high tridymite (SiO$_{2}$), -2% uniaxial strain along [1-100]
functional: MACE-MPA-0 (machine-learned potential)
elastic strain energy: 3.239 meV/atom
uniaxial stress (+ tensile, − compressive): -2.959 GPa

ordered GaTe$_{0.25}$Se$_{0.25}$S$_{0.5}$, freestanding sheet
functional: GGA-PBE
remark: without LO-TO splitting
ω$_{max}$(Γ): 319 cm-1

TiTaCo6 (P4/mmm)
functional: GGA-PBE
DOS within ~0.2 eV of E$_{F}$: 1.016 states/eV per atom

Nd$_{3}$NiGe$_{2}$ (Pnma)
functional: GGA-PBE
formation energy per atom: -0.73 eV atom⁻¹

MgIn3 (Pm-3m)
functional: GGA-PBEsol
average volume per atom: 23.8 Å3/atom

Ta$_{3}$VO$_{10}$ (Pm), +0.75% biaxial strain in the (100) plane
functional: PET-MAD-S 1.6 (machine-learned potential)
min. optical phonon freq. at Γ (imag. as negative): -178.0 cm-1

TeSe (P4/mmm)
functional: LAK
DOS within ~0.2 eV of E$_{F}$: 0.547 states/eV per atom
Fermi velocity averaged over the Fermi surface: 14.36 10⁵ m/s

NaCl-type AgCl, +3% shear strain between [001] and [110]
functional: GGA-PBEsol
remark: without LO-TO splitting
ω$_{max}$(Γ): 122 cm-1
experiment: unstrained AgCl (Fm-3m): highest zone-centre phonon = 119 cm⁻¹ (25 K, far-infrared reflection)

rock-salt ScN (Fm$\bar{3}$m)
functional: LAK
average volume per atom: 11.6 Å3/atom
experiment: volume = 11.39 Å³/atom (diffraction)

In2AlN2As (P3m1)
functional: GGA-PBEsol
remark: without LO-TO splitting
ω$_{max}$(Γ): 593 cm-1

InAl5 (C2/m), +1.5% uniaxial strain along [001]
functional: SevenNet-l3i5 (machine-learned potential)
average volume per atom: 18.5 Å3/atom

RbBr$_{2}$I (P4/mmm)
functional: TPSS
remark: doubtful
electron effective mass m*: 0.16 m_e

Hf$_{2}$TiS$_{6}$, freestanding sheet
functional: GGA-PBEsol
ionization potential: 6.10 eV

Al2GaP3 (Imm2)
functional: PBE+D3(BJ)
remark: doubtful: it includes the strain energy of another functional's geometry
formation energy per atom: -0.52 eV atom⁻¹

ordered Si$_{0.375}$Ge$_{0.625}$ (P3m1)
functional: PET-OMat-S (machine-learned potential)
average volume per atom: 22.4 Å3/atom

RuIrSi4 (R-3m)
functional: GGA-PBEsol
cell length a: 3.828 Å
lattice parameter c: 21.22 Å
ρ: 7.505 g/cm3
average nearest-neighbor distance: 2.453 Å

BaB$_{6}$ (Pm$\bar{3}$m)
functional: MACE-MPA-0 (machine-learned potential)
bulk modulus B$_{0}$: 167 GPa

ordered GaP$_{0.8}$As$_{0.2}$ (Imm2)
functional: SevenNet-l3i5 (machine-learned potential)
formation energy per atom: -0.40 eV atom⁻¹

YGe$_{3}$ (Cmcm), -3% biaxial strain in the (001) plane, other dimensions held
functional: GGA-PBEsol
DOS within ~0.2 eV of E$_{F}$: 0.305 states/eV per atom
elastic strain energy: 22.46 meV/atom
average in-plane stress (σ$_{xx}$ + σ$_{yy}$)/2 (tensile > 0): -6.439 GPa

InBSb$_{2}$ (R3m), at 3 GPa
functional: r2SCAN+D4
DOS within ~0.2 eV of E$_{F}$: 0.178 states/eV per atom
Fermi velocity averaged over the Fermi surface: 4.403 10⁵ m/s

Bi$_{2}$S$_{3}$ (R$\bar{3}$m), +0.75% biaxial strain in the (0001) plane
functional: optB88-vdW
remark: without LO-TO splitting
ω$_{max}$(Γ): 249 cm-1

ordered Bi$_{2}$Te$_{1.5}$Se$_{1.5}$, freestanding sheet, +2.25% biaxial strain in its plane
functional: GGA-PBE
average nearest-neighbor distance: 2.997 Å
z$_{max}$ − z$_{min}$ of the atomic positions: 7.274 Å
shortest center-to-vertex distance in the Se coordination polyhedron: 2.886 Å
distance from Se to its farthest first-shell neighbor: 3.170 Å

Hg₃SSeTe (P3m1)
functional: Stillinger-Weber (force field)
average volume per atom: 28.7 Å3/atom

PtNi$_{3}$ (Cmmm), +1.5% shear strain between [010] and [100]
functional: GGA-PBEsol
net spin moment: 0.54 μB per atom
experiment: unstrained Ni0.75Pt0.25 (alloy): saturation moment per atom = 0.44 μB